Calculated properties

| Formula | Space group | Case | Functional | Remark | Result | observed |
|---|---|---|---|---|---|---|
| MnCoPd3Pt3 | Pmm2 | +2.25% shear strain between [010] and [100] | DFT-PBE | - | mean NN distance 2.723 Å; shortest Pd nearest-neighbour distance 2.723 Å; d_max from Pd to its first coordination shell 2.787 Å | - |
| ordered CaZr0.5Ti0.5O3 | P4/mmm | - | PBE0 | - | computed direct band gap 4.840 eV | - |
| ordered Sn0.25Ge0.25Si0.5O2 | P3 | at 4 GPa | DFT-r2SCAN | - | average volume per atom 16.6 Å³/atom | - |
| Sn2SiGe3 | Cm | +1.5% uniaxial strain along [010], other dimensions held | DFT-PBEsol | - | computed bandgap 0.00 eV | - |
| orthorhombic tridymite (silicon dioxide) | C222_1 | - | non-SCC DFTB (tight binding) | - | average volume per atom 13.9 Å³/atom | volume = 15.08 Å³/atom (diffraction) |
| Ba3B6Ge2O16 | P-1 | +1% biaxial strain in the (001) plane | PET-OMAD-S (machine-learned potential) | - | average volume per atom 12.0 Å³/atom | unstrained Ba3B6Ge2O16 (P-1): volume = 11.74 Å³/atom (293 K, diffraction) |
| Sn2OH2 | C2/m | +0.75% biaxial strain in the (010) plane | HSE06@PBE | - | computed direct band gap 0.767 eV | - |
| NiAgPt2 | P4/mmm | - | DFT-PBEsol | - | computed bandgap 0.00 eV | - |
| L10 NiCu | - | - | WC | - | average v_F 2.870 10⁵ m/s | - |
| silicon (Si) | C2/m | -0.8% biaxial strain in the (001) plane | r2SCANh | - | computed bandgap 0.89 eV | unstrained Si (cubic, Fd-3m): band gap = 1.11 eV |
| Cd4S3Se | P-43m | +2% uniaxial strain along [110] | Stillinger-Weber (force field) | - | energy relative to the unstrained structure 3.028 meV/atom; applied uniaxial stress (σ > 0 for tension) 1.889 GPa | - |
| wurtzite ZnSe | P63mc | - | DFT-PBE | without LO-TO splitting | highest-frequency Γ mode without LO–TO splitting 202 cm^-1 | ZnSe (zincblende, F-43m): highest zone-centre phonon = 207 cm⁻¹ (Raman scattering) |
| InBeAs | P6_3/mmc | on the lattice of LiBeAs | DFT-PBE | - | density of electronic states g(E) within roughly 0.2 eV on either side of the Fermi level 0.359 states/eV per atom | - |
| NaBeSb | P63/mmc | - | DFT-r2SCAN | - | lowest q = 0 optical phonon frequency ν_opt (minus sign if imaginary) 49.77 cm^-1 | - |
| gold monobromide (AuBr) | - | nanosheet, +2% biaxial strain in its plane | DFT-PBE | - | lowest q = 0 optical phonon frequency ν_opt (minus sign if imaginary) 29.53 cm^-1 | - |
| ordered Hf0.5Zr0.5O2 | Pmmn | - | DFT (LDA) | - | a 3.547 Å; unit-cell edge length b 3.547 Å; unit cell dimension c 10.19 Å; density 8.641 g/cc; mean NN distance 2.065 Å | - |
| GeSi3 | P3m1 | -2% biaxial strain in the (10-10) plane | PBEsol0 | doubtful: the step to a band edge, which was taken from another method's bands, may not hold here | computed bandgap 1.28 eV | - |
| anti-Ruddlesden–Popper Ba4As2O | I4/mmm | +2.4% biaxial strain in the (100) plane | PBEsol+D3 | - | average volume per atom 32.9 Å³/atom | - |
| 2H-WSSe | - | - | PBE+D3(BJ) | - | average volume per atom 18.6 Å³/atom | - |
| Sn2Si4CGe5 | P3m1 | - | DFT-PBEsol | - | density of electronic states g(E) within roughly 0.4 eV on either side of the Fermi level 0.134 states/eV per atom | - |
| fluorite-type cobalt disilicide | Fm-3m | -1% biaxial strain in the (001) plane | SevenNet-0 (machine-learned potential) | - | energy relative to the unstrained structure 0.174 meV/atom; average in-plane stress (tensile positive) -0.255 GPa | - |
| NbP | Fm-3m | - | DFT-PBEsol | - | average volume per atom 15.8 Å³/atom | - |
| LaTiSbO6 | P312 | - | DFT-HSE06 | - | computed bandgap 4.42 eV | - |
| HfNiSi | F-43m | - | DFT-PBEsol | - | bulk modulus B_0 168 GPa | - |